Simulation summary

CaSc₁₆Al₄₇ in I4/mmm, No. 139 was studied in r2SCAN meta-GGA, where its bulk elastic modulus equals 90 GPa. Within r2SCAN meta-GGA, LiMg₅Ga₃ in P6₃/mcm, No. 193 is found to have a density of 3.24 g/cm3, an energy relative to the most stable decomposition products of 52 meV per atom, a cohesion energy of 2.22 eV/atom and a N(E_F) of 0.31 per eV per atom. Fe₅Ni₆Si in C2/m, No. 12 was studied in r2SCAN meta-GGA, where its Wulff shape elongation equals 1, its Wulff shape flatness equals 1.04, its fractional area of the dominant set of symmetry-equivalent faces on the Wulff polyhedron equals 30 %, its mean specific surface energy of the Wulff polyhedron equals 2.20 J m⁻², its nanoparticle formation energy (size 5 nm) equals 0.030 eV/atom and its Wadell sphericity of the Wulff polyhedron equals 0.93. Within r2SCAN meta-GGA, the (112) surface of V3B4 in Immm is found to have an E_vac − E_F of 4.72 eV. CaAl₄O₇ (calcium dialuminate) in C2/c, No. 15 was studied in HSE06 with spin-orbit coupling where it matters, over all directions, where its conduction-band effective mass equals 0.44 m0. Within DFT-LDA, B2 NiGa in Pm-3m, No. 221 is found to have a total magnetic moment per atom of 0.00 μ_B/atom. Within r2SCAN meta-GGA, interstitial N in Zr4GaC2 in Cmcm is found to have a N–host binding energy for a single guest atom of 1.76 eV, a partial atomic volume of a single added N atom of 9.2 Å^3 and a change in total magnetic moment of the cell on adding one N atom of 0.00 μ_B. Within HSE06, as a correction to r2SCAN+rVV10, Er₃CuSnS₇(10-10) surface in P6₃, No. 173 (remark: 4f levels left out) is found to have a HSE06 ionisation potential (IP) for the lowest-energy facet of 6.21 eV and an E_vac − E_C (HSE06) of 3.71 eV. Within r2SCAN meta-GGA, a neutral Ir vacancy in Ti5Ir3 in P4/mmm is found to have a vacancy-induced change in total magnetic moment of 0.00 μ_B. ordered Hf₀.₂₅Ti₀.₇₅Ru in R-3m, No. 166 was studied in r2SCAN meta-GGA, where its density equals 10.02 g/cm3, its energy relative to the most stable decomposition products equals 25 meV per atom, its cohesion energy equals 6.52 eV/atom and its N(E_F) equals 0.20 per eV per atom. Within r2SCAN+U, CaMgTi2O6 in R3 is found to have a total magnetic moment per atom of 0.00 μ_B/atom. Within r2SCAN+rVV10, Ga₂GeSe in I-42d, No. 122 is found to have an E_form of -0.34 eV/atom. Within r2SCAN meta-GGA, Ba₂Rh₂Sn(001) surface in Immm, No. 71 is found to have an E_vac − E_F of 1.65 eV. Within r2SCAN meta-GGA, Fe₅Pt₆Ga(100) surface in Immm, No. 71 is found to have a surface energy of 2.08 J m⁻². Within r2SCAN meta-GGA, CaPtZn₂(010) surface in Pnma, No. 62 is found to have an E_vac − E_F of 3.72 eV. Within r2SCAN meta-GGA, the (001) surface of Sc2HfN3 in I4/mmm (remark: on (001), N next to Sc, H to N and Sc) is found to have an E_a(NH₃* dissociation, r2SCAN) of 0.64 eV and a TS energy for NH₃ bond scission calculated with the r2SCAN meta-GGA of -0.017 eV. Within r2SCAN meta-GGA, Mg3In5 in Cmmm is found to have a rigidity modulus of 13 GPa and a Young's modulus of 35 GPa. Within HSE06 hybrid DFT, YAG (YAG) in Ia-3d, No. 230 is found to have a calculated direct band gap of 6.26 eV and a bandgap calculated with spin–orbit coupling (SOC) of 6.24 eV. When it is measured, the band gap is 6.5 eV (garnet, 298 K) and the optical gap is 6.5 eV (295 K, absorption onset). NaBa₂Cu₃S₅ in C2/m, No. 12 was studied in r2SCAN meta-GGA, where its cell volume per atom equals 21.3 Å³/atom. Measurements on it find a volume of 21.35 Å³/atom (293 K, diffraction). gamma-Li₈Ag₅ (compare: mixture) was studied in RPBE, where its V_0 (RPBE) equals 17.80 Å³/atom and its formation energy computed using the RPBE functional equals -0.202 eV/atom. Within r2SCAN meta-GGA, Dy₂Pd₄Ga₃ in Cmce, No. 64 is found to have a bulk elastic modulus of 123 GPa. Within r2SCAN+rVV10, PmAg₃Te₃ in R-3, No. 148 is found to have a rigidity modulus of 14 GPa and a Young's modulus of 39 GPa. SrPd₅ in P6/mmm, No. 191 was studied in DFT-LDA, where its total magnetic moment per atom equals 0.00 μ_B/atom. UPt₂Si in Pnma, No. 62 was studied in r2SCAN meta-GGA, where its density equals 15.11 g/cm3, its energy relative to the most stable decomposition products equals 38 meV per atom, its cohesion energy equals 6.31 eV/atom and its N(E_F) equals 0.56 per eV per atom. Within r2SCAN+rVV10, spinel tin nitride in Fd-3m, No. 227 is found to have a cell volume per atom of 13.1 Å³/atom. Within r2SCAN meta-GGA, Au₂Zn in I4/mmm, No. 139 is found to have a cell volume per atom of 16.2 Å³/atom. Within r2SCAN meta-GGA, Sc₂Mn₃Si in P6₃/mmc, No. 194 is found to have a rigidity modulus of 71 GPa and a Young's modulus of 164 GPa. Within r2SCAN meta-GGA, U₂Ru₅In(010) surface in Pbam, No. 55 is found to have an E_vac − E_F of 4.08 eV. Within r2SCAN+rVV10, tetragonal indium monotelluride is found to have an E_form of -0.37 eV/atom. Experiment gives InTe (I4/mcm) a formation enthalpy of -17.2 kcal/mol (298 K). LiRh₂Ge in Fm-3m, No. 225 was studied in r2SCAN meta-GGA, where its cell volume per atom equals 12.6 Å³/atom. Ca₇FeNb₈F₄₈ in P-1, No. 2 was studied in HSE06 hybrid DFT, where its calculated band gap E_g equals 2.22 eV. Within HSE06 hybrid DFT, Cu2HgSnTe2Se2 in C2 is found to have a calculated band gap E_g of 0.33 eV.